DFT results

Within DFT-PBEsol, ordered Ge1.5Sn0.5SiN4 (Pm, #6) is found to have a density ρ of 4.799 g cm⁻³, a ⟨d_NN⟩ of 1.806 angstrom, a lattice parameter along the a axis of 8.072 angstrom, a length of lattice vector b of 3.086 angstrom, a unit-cell parameter c of 8.072 angstrom and an angle between the a and c axes of the conventional cell of 119.7 °.
Hf3TiCN3 (R3m) was studied in rev-vdW-DF2, where its D(E) averaged from about 0.4 eV below to about 0.4 eV above E_F equals 0.307 states/eV per atom.
Within DFT (LDA), L10 FeNi (P4/mmm) is found to have a magnetic moment per atom of 1.5 Bohr magnetons per atom. In the lab, Fe0.5Ni0.5 (alloy, Fm-3m) shows a saturation moment per atom of 1.65 μB (magnetisation).
Within DFT-PBEsol, CaPd2As2(100) surface (I4/mmm, #139) (film thickness 4.3 Å) is found to have a work function Φ of 4.2 eV.
Within vdW-DF-C09, NiCuZn2 (Pmmm, #47) (remark: doubtful: it includes the strain energy of another functional's geometry) is found to have a heat of formation of -0.2 eV/atom.
Within DFT-PBEsol, ordered In0.5Ga0.25Al0.25Sb0.75As0.25 (Cm, #8) is found to have an average volume per atom of 30 Å^3/atom.
Within DFT-PBE, the neutral H interstitial in SiC (P63/mmc, #194) (calculated in a cell of 48 atoms) (remark: doubtful) is found to have a D(E) averaged from about 0.4 eV below to about 0.4 eV above E_F of 0.043 states/eV per atom.
A nanosheet of MgAl2H8 (P-3m1, #164) (2-layer stack) was studied in PBE+D3(BJ), where its conduction band minimum below the vacuum level equals 3.2 eV.
Within DFT-r2SCAN, ferroelectric orthorhombic ZrO2(010) surface (film thickness 10.2 Å) is found to have a conduction band minimum below the vacuum level of 3.5 eV. Measurements on ZrO2 (phase not stated) find an electron affinity of 2.07 eV.
Within MS2, Cd2PbO4 (I4/mmm, #139) is found to have a D(E) averaged from about 0.4 eV below to about 0.4 eV above E_F of 0.067 states/eV per atom.
LaPd2Sb2(100) surface (P4/nmm, #129) (film thickness 7.0 Å) was studied in DFT (LDA), where its work function Φ equals 4.3 eV.
Ni2GaBi(010) surface (Pmc21, #26) (film thickness 6.0 Å) was studied in RPBE (remark: doubtful: it includes the strain energy of another functional's geometry), where its surface energy equals 0.3 J/m².